Simulation summary

Q: What does HSE06+D3 give for InGeS3 (P-31m)?
A: The volume is 22.9 Å³ per atom.

Task: estimate the r2SCAN result for PtCu8 intermetallic (I4/mmm).
Answer: volume 12.0 Å³ per atom

Task: estimate the EAM (force field) result for Pt3Cu4 (R3).
Answer: volume 12.5 Å³ per atom

Task: estimate the PBEsol result for InCu2Ga intermetallic (P4/mmm).
Answer: volume 15.1 Å³ per atom

Task: estimate the HSE06 result for scandium indium bismuth oxide (ScIn3Bi2O4) (Amm2).
Answer: volume 18.8 Å³ per atom

Q: What does MACE-MPA-0 (machine-learned potential) give for ScPd2Cu (I4/mmm)?
A: The volume is 15.7 Å³ per atom.

Q: What does r2SCAN+D3(BJ)-ATM give for Rh5Zn intermetallic (P4/mmm)?
A: The volume is 13.6 Å³ per atom.

Q: What does PBEsol give for Ag2AuSn4 (C2/m)?
A: The volume is 23.5 Å³ per atom.

Q: What does r2SCAN give for LiLuSe2 (R-3m)?
A: The volume is 22.2 Å³ per atom.

Task: estimate the MACE-MPA-0 (machine-learned potential) result for alpha-PbO2 (Pbcn).
Answer: volume 14.4 Å³ per atom
When PbO2 (Pbcn) is measured, the volume is 13.49 Å³/atom (diffraction).

Q: What does SevenNet-l3i5 (machine-learned potential) give for Ca4SiGeO8 (Cmmm)?
A: The volume is 11.5 Å³ per atom.

Task: estimate the PET-OMAD-S (machine-learned potential) result for lanthanum scandium lutetium sulfide (La3ScLu4S12) (Pm).
Answer: volume 22.9 Å³ per atom

Q: What does PET-OMAD-S (machine-learned potential) give for CsAlTe2 (I4/mcm)?
A: The volume is 35.6 Å³ per atom.

Task: estimate the PET-OMat-S (machine-learned potential) result for plutonium ruthenium silicide (PuRu2Si2) (I4/mmm).
Answer: volume 16.9 Å³ per atom

Q: What does PET-MAD-S 1.6 (machine-learned potential) give for Pb2SnSSe2 (Imm2)?
A: The volume is 27.9 Å³ per atom.

Task: estimate the PBEsol result for strontium silver fluoride (SrAgF4) (I4/mcm).
Answer: volume 15.3 Å³ per atom

Task: estimate the PBEsol result for Ti8Al3Ga3 intermetallic (C2/m).
Answer: volume 15.5 Å³ per atom

Q: What does r2SCAN+rVV10 give for hafnium cobalt nickel silicide (Hf3Co2NiSi3) (P3m1)?
A: The volume is 16.0 Å³ per atom.

Task: estimate the HSE12 result for RuPd3Ni2 (P2/m).
Answer: volume 13.2 Å³ per atom

Q: What does PET-OMat-S (machine-learned potential) give for CoPt2Cu intermetallic (I4/mmm)?
A: The volume is 13.7 Å³ per atom.

Q: What does PBEsol give for indium gallium arsenide (In2GaAs3) (C2221)?
A: The volume is 26.3 Å³ per atom.

Q: What does PBEsol give for HfPdCu (P4/mmm)?
A: The volume is 15.6 Å³ per atom.

Q: What does PET-MAD-S 1.6 (machine-learned potential) give for zinc lead fluoride (ZnPbF6) (R-3)?
A: The volume is 13.9 Å³ per atom.
As measured, ZnPbF6 (R-3) has a volume of 13.86 Å³/atom (diffraction).

Task: estimate the r2SCAN result for copper gallium telluride (Cu4GaTe5) (R3m).
Answer: volume 25.9 Å³ per atom